First-principles data

Crystal & Space group & Case & Theory & Remark & Formation energy [eV/atom] & lab value \\
\hline
monoclinic CuAuCs$_{2}$Se$_{2}$ & C2/m, No. 12 & - & HSE & - & -0.88 & - \\
monoclinic ZnSnCdO$_{3}$ & P2$_{1}$/m, No. 11 & - & HSE & - & -1.20 & - \\
orthorhombic Co$_{2}$Rh$_{2}$MoTa$_{3}$ & Fmm2, No. 42 & - & r²SCAN & - & -0.18 & - \\
tetragonal MoTaO$_{4}$ & I4$_{1}$md, No. 109 & - & SCAN & doubtful: it includes the strain energy of another functional's geometry & -2.50 & - \\
trigonal Co$_{5}$RhRu$_{2}$ & P3m1, No. 156 & - & GGA-PBEsol & doubtful & 0.10 & - \\
monoclinic W$_{2}$VMoSe$_{8}$ & P2, No. 3 & - & r2SCAN+rVV10 & - & -0.57 & - \\
orthorhombic NiB (nickel monoboride) & Pnma, No. 62 & - & optPBE-vdW & - & -0.19 & NiB (Cmcm): formation enthalpy -46 kJ/mol (quoted from thermochemical reference data) \\
Ag2SnTe3 & Cc & - & HSE & - & -0.22 & - \\
rhombohedral PtY$_{2}$Te & R3m, No. 160 & - & r²SCAN & - & -1.45 & - \\
orthorhombic InSb$_{3}$S$_{6}$ & Cmc2$_{1}$, No. 36 & isolated sheet, 1 ML & r²SCAN & doubtful: it includes the strain energy of another functional's geometry & -0.30 & - \\
tetragonal Sn$_{3}$PdBa & I4mm, No. 107 & - & BEEF-vdW & doubtful: it includes the strain energy of another functional's geometry & -0.61 & - \\
Sr2NH & Fd-3m & - & r²SCAN & - & -0.78 & - \\
hexagonal TlY$_{2}$RbS$_{4}$ & P$\bar{6}$m2, No. 187 & - & r2SCAN+SOC & doubtful: it includes the strain energy of another functional's geometry & -1.95 & - \\
tetragonal Ni$_{2}$Co$_{5}$Fe$_{2}$Si & P4/mmm, No. 123 & - & PET-OMat-S (machine-learned potential) & - & -0.09 & - \\
monoclinic ordered Sn$_{0.5}$Si$_{0.25}$Ge$_{0.25}$O$_{2}$ & C2, No. 5 & - & MACE-MPA-0 (machine-learned potential) & - & -1.93 & - \\
tetragonal Zn$_{3}$Au$_{2}$Ni & P4/mmm, No. 123 & - & OFR2 & doubtful: it includes the strain energy of another functional's geometry & -0.20 & - \\
Ca3SnSe4 & Pm-3m & - & PET-MAD-S 1.6 (machine-learned potential) & - & -1.85 & - \\
rhombohedral ordered Hf$_{0.5}$Ti$_{0.5}$Ni & R$\bar{3}$m, No. 166 & - & GGA-PBEsol & - & -0.40 & - \\
orthorhombic PdHfSi & Pnma, No. 62 & - & GGA-PBEsol & - & -1.03 & - \\
cubic Al$_{2}$Mo$_{3}$C & P4$_{1}$32, No. 213 & - & r²SCAN & - & -0.23 & - \\
orthorhombic AgNbSe₃ & #63 & - & r²SCAN & - & -0.65 & - \\
orthorhombic Mo$_{2}$TiGe$_{6}$ & C222, No. 21 & - & DFT-LDA & doubtful: it includes the strain energy of another functional's geometry & -0.32 & - \\
orthorhombic Ni$_{2}$CoMo$_{2}$Si$_{4}$ & Imm2, No. 44 & - & PET-OMat-S (machine-learned potential) & - & -0.13 & - \\
Pb5Se4Te & Immm & - & PET-OMat-S (machine-learned potential) & - & -0.53 & - \\
orthorhombic BiAuOS & Cmme, No. 67 & - & r²SCAN & - & -0.69 & - \\
hexagonal Rh$_{3}$Ru & P6$_{3}$/mmc, No. 194 & - & DFT-LDA & doubtful: it includes the strain energy of another functional's geometry & 0.05 & - \\
tetragonal NiCu$_{3}$Ti$_{12}$ & I4/mmm, No. 139 & - & r²SCAN & - & -0.09 & - \\
tetragonal ordered YAs$_{0.2}$Sb$_{0.8}$ & I4/mmm, No. 139 & - & vdW-DF3-opt1 & doubtful: it includes the strain energy of another functional's geometry & -1.29 & - \\
C14 TiCr2 & P63/mmc & - & HSE & doubtful: it includes the strain energy of another functional's geometry & 0.65 & - \\
Li3Au8 & C2/m & - & vdW-DF-cx & doubtful: it includes the strain energy of another functional's geometry & -0.30 & - \\
rhombohedral LaLi$_{2}$KI$_{6}$ & R3, No. 146 & - & GGA-PBEsol & - & -1.54 & - \\
YHfPt4Ga2 & P-6m2 & - & HSE & doubtful: it includes the strain energy of another functional's geometry & -1.19 & - \\